Mn3P (I-4), +1.6% uniaxial strain along [001]
functional: r2SCAN
remark: doubtful
average volume per atom: 13 Å³ per atom
experiment: unstrained Mn3P (I-4): volume 12.13 Å³/atom (diffraction)

Ga$_2$AlP$_3$ (Cm)
functional: r2SCAN
remark: doubtful
electron effective mass m*: 0.29 m_e

BaBi (P$\bar{6}$m2)
functional: PBEsol
remark: without LO-TO splitting
highest-frequency Γ mode without LO–TO splitting: 100 1/cm

Ag$_3$AsO$_4$ (R3c), +1% axial strain in the [11$\bar{2}$0] direction
functional: PBEsol
remark: doubtful: the gap is so narrow that the bands may be crossed or inverted
calculated E$_{gap}$: 0.1 eV
experiment: unstrained Ag3AsO4 (P-43n): band gap 1.55 eV (powder, diffuse reflectance)

Pt (Im$\bar{3}$m)
functional: optB88-vdW
average volume per atom: 16 Å³ per atom
experiment: Pt (Fm-3m): volume 15.09 Å³/atom (diffraction)

C2H4P4 (Cc)
functional: B3LYP
calculated E$_{gap}$: 2.3 eV

Y$_8$ON (C2), under biaxial strain of +1.5% in the (010) plane
functional: AM05
electronic density of states near the Fermi level (within about 0.2 eV): 1.382 states/eV per atom

CaNi$_2$AlSi (I$\bar{4}$m2)
functional: PBEsol
electronic density of states near the Fermi level (within about 0.2 eV): 0.562 states/eV per atom

FeCo$_2$Ni (I4/mmm)
functional: EAM (force field)
Hill shear modulus: 56.18 GPa
modulus of elasticity (Hill average): 151.1 GPa
elastic stiffness constant C$_{11}$: 195.6 GPa
elastic stiffness constant C$_{12}$: 140.1 GPa
elastic stiffness constant C$_{13}$: 150.2 GPa
elastic stiffness constant C$_{33}$: 183.6 GPa

ordered La$_2$PtPdAs$_{1.5}$P$_{0.5}$ (C2), under biaxial strain of -1% in the (001) plane
functional: PBEsol
avg. in-plane stress (+ = tension): -2.882 GPa

SiHBr$_3$ (P6$_3$)
functional: r2SCAN+D3(BJ)
average volume per atom: 30 Å³ per atom

FeTe (P63/mmc)
functional: r2SCAN
average volume per atom: 20 Å³ per atom
experiment: volume 17.67 Å³/atom (diffraction)

EuFCl (P4/nmm), -1% axial strain in the [001] direction
functional: MACE-MPA-0 (machine-learned potential)
energy relative to the unstrained structure: 0.374 meV per atom
uniaxial normal stress (compression negative): -0.636 GPa

WNi$_3$ (P6$_3$/mmc), under biaxial strain of +3.6% in the (11$\bar{2}$0) plane
functional: MEAM (force field)
average volume per atom: 12 Å³ per atom

ZnGaSnAs$_3$ (Imm2)
functional: HISS
average volume per atom: 24 Å³ per atom

MnSTe (P-6m2)
functional: r2SCAN+rVV10
remark: not the ground state
ρ$_{calc}$: 5.343 g/cc
mean nearest-neighbour distance: 2.568 Å
a-axis lattice constant: 3.566 Å
lattice parameter c: 12.11 Å
⟨d⟩ from the Mn site to its 6 NNs: 2.568 Å

AgAlPbO$_4$ (I$\bar{4}$)
functional: PBEsol
average volume per atom: 16 Å³ per atom

Ti$_3$Ru (Fm$\bar{3}$m), P = 7.5 GPa
functional: SCAN
electronic density of states near the Fermi level (within about 0.2 eV): 0.771 states/eV per atom
mean Fermi velocity ⟨v$_F$⟩: 4.088 10⁵ m/s
degree of spin polarisation around E$_F$: -10.93 %
largest on-site spin moment: 1.356 μ_B

Sc$_4$BiSe$_3$ (Pmmm)
functional: PBEsol
electronic density of states near the Fermi level (within about 0.2 eV): 0.545 states/eV per atom

Cu$_5$CoPd$_3$Pt (Pmm2)
functional: PBEsol+DMFT
largest long-lived d-shell local moment in the paramagnetic state: 1.782 μ_B
largest instantaneous d-shell moment m$_{inst}$: 1.911 μ_B

Pd$_5$CuCd$_4$ (P4/mmm), +1.5% axial strain in the [110] direction
functional: r2SCAN
electronic density of states near the Fermi level (within about 0.2 eV): 0.274 states/eV per atom
energy relative to the unstrained structure: 1.091 meV per atom
uniaxial normal stress (compression negative): 1.717 GPa

beta-CsPbBr$_3$, +2.4% (001) biaxial strain, out-of-plane dimension fixed
functional: DD-RSH-CAM
calculated lowest direct band-gap energy E$_{dir}$: 3.390 eV

RhCo$_3$N (Pm$\bar{3}$m)
functional: HSE06
calculated E$_{gap}$: 0.0 eV

Cd$_7$Se$_3$Te$_4$ (R3m)
functional: MACE-MPA-0 (machine-learned potential)
Hill shear modulus: 12.56 GPa
modulus of elasticity (Hill average): 33.75 GPa
elastic stiffness constant C$_{11}$: 57.04 GPa
elastic stiffness constant C$_{12}$: 27.30 GPa
elastic stiffness constant C$_{13}$: 23.06 GPa
elastic stiffness constant C$_{33}$: 62.34 GPa